Formula  Symmetry  System  Functional  Remark  Result  lab value
PbGe2Si2  Imm2, No. 44  -  DFT (PBEsol)  -  ΔHf 0.2 eV atom⁻¹  -
Be2Pb3S3Se2  R-3m, No. 166  -  DFT (PBEsol)  -  average DOS within approximately ±0.2 eV of the Fermi level 0.138 states/eV per atom  -
Sn2Si3Ge3  Cm, No. 8  -  PET-OMat-S (machine-learned potential)  -  polycrystalline longitudinal elastic wave velocity vl 4.971 km/s; speed of sound (shear waves, polycrystal) 2.956 km/s; Debye characteristic temperature from elastic data 333.0 K  -
Hf2VAu  P4/mmm, No. 123  on the lattice of Ti2VAu  DFT (r2SCAN)  -  average DOS within approximately ±0.2 eV of the Fermi level 0.870 states/eV per atom; mean magnitude of the group velocity on the Fermi surface 3.919 10⁵ m/s; Drude ħω_p (rms average over x, y and z) 5.508 eV; bare in-plane plasma frequency ωp,ab 5.729 eV; Drude plasma frequency for light polarized along c 5.037 eV; bulk resistivity × MFP, directional mean 7.852 10⁻¹⁶ Ω m²  -
tin sesquioxide  P21/c, No. 14  -  hybrid DFT (HSE06)  -  calculated bandgap energy 2.1 eV  -
GaAsSSe3  P1, No. 1  -  TM  -  ΔHf -0.2 eV atom⁻¹  -
BePbN2  I-42d, No. 122  on the lattice of BeGeN2  HLE16  -  calculated minimum direct energy gap 0.990 eV  -
AlInSSe2  Cc  -  PET-OMAD-S (machine-learned potential)  -  speed of sound (shear waves, polycrystal) 1.954 km/s; Debye characteristic temperature from elastic data 217.8 K  -
GdScO3  Pnma  -2% uniaxial strain along [001]  DFT (r2SCAN)  without LO-TO splitting  highest optical phonon frequency at Γ 670 cm-1  unstrained GdScO3 (Pnma): highest zone-centre phonon 669 cm⁻¹ (single crystal, polarized Raman scattering at room temperature)
CoCu5  P4/mmm, No. 123  -  PET-OMat-S (machine-learned potential)  -  lowest ω_opt(Γ) (< 0 if imaginary) 86.41 cm-1  -
Li4OBrI  I4mm, No. 107  -  SevenNet-l3i5 (machine-learned potential)  doubtful: it relaxed to a cell whose proportions differ from the given one's by over 8%  shear modulus (VRH average) 8.79 GPa; polycrystalline Young's modulus (Hill) 20.98 GPa; C11 60.29 GPa; C12 16.16 GPa; C13 6.39 GPa; C33 3.04 GPa  -
BaY  P-6m2, No. 187  -  PET-OMat-S (machine-learned potential)  -  volume 43 Å³/atom  -